Ti4WCN4 (P3m1)
functional: LDA
net magnetic moment: 0.00 μB per atom

cubic BaO3Ti
functional: revPBE
remark: doubtful: it includes the strain energy of another functional's geometry
formation energy: -2.88 eV per atom
expt.: BaO3Ti (P4mm): formation enthalpy = -1659.8 kJ/mol (298 K)

S4Se4Sn3Ti (C2/m), [001] axis strained uniaxially by -2.4%
functional: PET-OMat-S (machine-learned potential)
volume: 24.9 Å³ per atom

ideal β-cristobalite O2Si
functional: GW (G0W0@PBEsol)
calculated smallest direct gap: 8.623 eV
expt.: O2Si (P42/mnm): optical gap = 8.75 eV (single crystal, 290 K, optical absorption threshold)